Q: What does MS2 give for Co2NiGe6 (P-3m1)?
A: The D(E) averaged from about 0.2 eV below to about 0.2 eV above EF is 0.312 states/eV per atom.

Q: What does RPBE give for iron (Fm-3m) (remark: doubtful)?
A: The elastic stiffness constant C44 is 238.8 GPa, the Hill-averaged Poisson ratio is 0.239, the aggregate compressional wave velocity VP is 7.463 km/s, the polycrystalline transverse sound velocity is 4.369 km/s and the θD^el is 659.1 K.
In experiments on Fe (Im-3m), the longitudinal speed of sound is 5.95 km/s (polycrystal, 295 K), the transverse speed of sound is 3220 m/s and the Debye temperature is 453 K (calorimetric, heat capacity Debye fit). In experiments on Fe (bcc, Im-3m), the Poisson's ratio is 0.293.

Q: What does DFT (PBE) give for ilmenite-type zinc metastannate (+3% (0001) biaxial strain, out-of-plane dimension fixed)?
A: The theoretical min. direct gap is 1.259 eV.
Experimentally, unstrained ZnSnO3 (R-3) has an optical gap of 3.7 eV (at an unstated temperature, by optical absorption).

Task: estimate the DFT (PBE) result for Co3PO4F3 (R3).
Answer: largest atomic spin magnetic moment 2.577 μ_B

Q: What does PBE+D3(BJ) give for selenium disulfide (C2) (+1% equibiaxial strain in (010))?
A: The V/N is 23.9 A^3/atom.

Q: What does DFT-LDA give for lanthanum scandate (C2/m) (external pressure of 9 GPa) (remark: doubtful)?
A: The electron effective mass m* is 1.29 m0.

Task: estimate the DFT-LDA result for PVS2Se2 (P3m1).
Answer: D(E) averaged from about 0.2 eV below to about 0.2 eV above EF 0.614 states/eV per atom, spin polarisation near the Fermi level -1.08 % and largest atomic spin magnetic moment 0.347 μ_B

Task: estimate the r2SCAN meta-GGA result for Pb2SnTiO6 (P4mm) (-2% equibiaxial strain in (001)).
Answer: V/N 13.3 A^3/atom